Q: What does TPSS give for K2PdF4 in P4/mmm, #123 (remark: doubtful)?
A: The hole conductivity effective mass (directional harmonic mean) is 1.467 m0.

Q: What does PBE give for cubic diamond (C)?
A: The hole conductivity effective mass (directional harmonic mean) is 0.345 m0.
When C (Fd-3m) is measured, the hole mass is 1.1 m_e (diamond, single crystal, effective mass from Hall data, natural p-type, Hall measurements).

Q: What does revPBE give for gamma-CuI in F-43m, #216?
A: The hole conductivity effective mass (directional harmonic mean) is 0.428 m0.
Experiment gives it a hole mass of 1.4 m_e (from emission band temperature shift, exciton-electron collision emission).

Q: What does PBEsol give for InAl2P2As in I-4m2, #119 (on the lattice of GaAl2P2As)?
A: The hole conductivity effective mass (directional harmonic mean) is 0.268 m0.

Task: estimate the r²SCAN+D3(BJ) result for 1T-SnS2 (-2% biaxial strain in the (0001) plane).
Answer: hole conductivity effective mass (directional harmonic mean) 0.556 m0, strain energy 10.04 meV per atom and mean in-plane stress σ∥ (positive = tensile) -3.612 GPa

Q: What does r2SCAN give for defect chalcopyrite CdAl2Se4 in I-4 (remark: doubtful)?
A: The hole conductivity effective mass (directional harmonic mean) is 0.474 m0.

Task: estimate the PBE result for rhombohedral GeTe (-2% biaxial strain in the (0001) plane).
Answer: hole conductivity effective mass (directional harmonic mean) 0.187 m0, strain energy 6.343 meV per atom and mean in-plane stress σ∥ (positive = tensile) -1.813 GPa
As measured, GeTe (R3m) has a hole mass of 0.3 m_e (2e+20 carriers per cm³, density-of-states).

Task: estimate the TASK result for zincblende ZnS in F-43m, #216 (+1.5% uniaxial strain along [001]).
Answer: hole conductivity effective mass (directional harmonic mean) 0.467 m0
Measurements on unstrained ZnS (zincblende, F-43m) find a hole mass of 0.59 m_e (300 K).

Task: estimate the PBEsol result for Al2BP3 in I-4m2, #119.
Answer: hole conductivity effective mass (directional harmonic mean) 0.329 m0

Task: estimate the PBEsol+D3(BJ) result for CaMg2Sb2 in P-3m1, #164.
Answer: hole conductivity effective mass (directional harmonic mean) 0.212 m0

Task: estimate the PBE result for ZnO in F-43m (at 3 GPa).
Answer: hole conductivity effective mass (directional harmonic mean) 0.391 m0
In experiments on ZnO (P63mc) at ambient pressure, the hole mass is 0.59 m_e (overall value).

Q: What does SCAN give for SnSi3O8 in Immm?
A: The hole conductivity effective mass (directional harmonic mean) is 1.341 m0.

Task: estimate the TPSS result for CaF2 in Fm-3m (-1% biaxial strain in the (001) plane).
Answer: hole conductivity effective mass (directional harmonic mean) 1.918 m0

Task: estimate the PBEsol result for geikielite (MgTiO3) in R-3, #148 (on the lattice of MgGeO3) (remark: doubtful).
Answer: hole conductivity effective mass (directional harmonic mean) 2.296 m0

Q: What does WC give for KO3Br in R3m, #160 (+3.6% biaxial strain in the (0001) plane, other dimensions held)?
A: The hole conductivity effective mass (directional harmonic mean) is 3.438 m0.

Q: What does PBE give for ZnSiN2 in R-3m?
A: The hole conductivity effective mass (directional harmonic mean) is 0.677 m0.

Task: estimate the LDA result for wurtzite ZnTe in P63mc, #186.
Answer: hole conductivity effective mass (directional harmonic mean) 0.228 m0
Experimentally, ZnTe (zincblende, F-43m) has a hole mass of 0.65 m_e.

Task: estimate the PBEsol result for hexagonal Li3Sb in P63/mmc, #194.
Answer: hole conductivity effective mass (directional harmonic mean) 0.439 m0, modulus of rigidity (Hill average) 25.05 GPa, VRH Young's modulus 58.71 GPa, elastic tensor component C11 77.00 GPa, elastic tensor component C12 16.11 GPa and elastic tensor component C13 1.68 GPa

Task: estimate the LDA result for rocksalt BaTe in Fm-3m, #225 (-1% biaxial strain in the (110) plane).
Answer: hole conductivity effective mass (directional harmonic mean) 0.349 m0, strain energy 1.734 meV per atom and mean in-plane stress σ∥ (positive = tensile) -0.669 GPa

Task: estimate the r²SCAN+rVV10 result for ScInN2 in R3m, #160 (at 5 GPa).
Answer: hole conductivity effective mass (directional harmonic mean) 0.934 m0

Q: What does r2SCAN give for marcasite-type FeP2?
A: The hole conductivity effective mass (directional harmonic mean) is 1.633 m0.

Q: What does PBEsol give for antifluorite Li2Te in Fm-3m, #225 (+2.4% uniaxial strain along [111], other dimensions held)?
A: The hole conductivity effective mass (directional harmonic mean) is 0.458 m0, the strain energy is 2.182 meV per atom and the σ (uniaxial, tension positive) is 1.272 GPa.

Task: estimate the PBE result for GaAl2N3 in I4/mmm, #139.
Answer: hole conductivity effective mass (directional harmonic mean) 0.754 m0

Task: estimate the PBE result for BeHgS2 in R3m, #160 (+1.2% uniaxial strain along [0001]).
Answer: hole conductivity effective mass (directional harmonic mean) 0.357 m0

Task: estimate the r2SCAN result for zincblende BAs.
Answer: hole conductivity effective mass (directional harmonic mean) 0.221 m0

Q: What does LDA+SOC give for InBPSb in R3m, #160 (remark: doubtful: the gap is so narrow that the bands may be inverted)?
A: The hole conductivity effective mass (directional harmonic mean) is 0.132 m0.

Task: estimate the LDA result for LiBaAs in P-6m2, #187 (at 1 GPa).
Answer: hole conductivity effective mass (directional harmonic mean) 0.129 m0

Q: What does PBEsol give for CuAu-ordered GaAlN2 in P-4m2 (+2.4% biaxial strain in the (001) plane) (remark: doubtful)?
A: The hole conductivity effective mass (directional harmonic mean) is 0.542 m0.

Task: estimate the TPSS result for NaInO2 in R-3m (remark: doubtful).
Answer: hole conductivity effective mass (directional harmonic mean) 1.797 m0

Task: estimate the PBEsol result for zinc-blende BP in F-43m (+0.75% biaxial strain in the (110) plane).
Answer: hole conductivity effective mass (directional harmonic mean) 0.279 m0, modulus of rigidity (Hill average) 160.3 GPa, VRH Young's modulus 361.2 GPa, strain energy 1.730 meV per atom and mean in-plane stress σ∥ (positive = tensile) 3.221 GPa
Measurements on unstrained BP (F-43m) find a shear modulus of 136 GPa and a Young's modulus of 324 GPa.

Q: What does PBE give for CsAu in Pm-3m, #221?
A: The hole conductivity effective mass (directional harmonic mean) is 0.151 m0.

Task: estimate the LDA result for zinc-blende GaP in F-43m.
Answer: hole conductivity effective mass (directional harmonic mean) 0.208 m0, modulus of rigidity (Hill average) 56.19 GPa, VRH Young's modulus 139.7 GPa, elastic tensor component C11 142.9 GPa and elastic tensor component C12 64.37 GPa
Experiment gives GaP (F-43m) a hole mass of 0.67 m_e (sphalerite), a shear modulus of 55.3 GPa (isotropic average of measured elastic constants), a Young's modulus of 140 GPa, a C11 of 141.2 GPa (single crystal, 300 K) and a C12 of 63 GPa (293 K).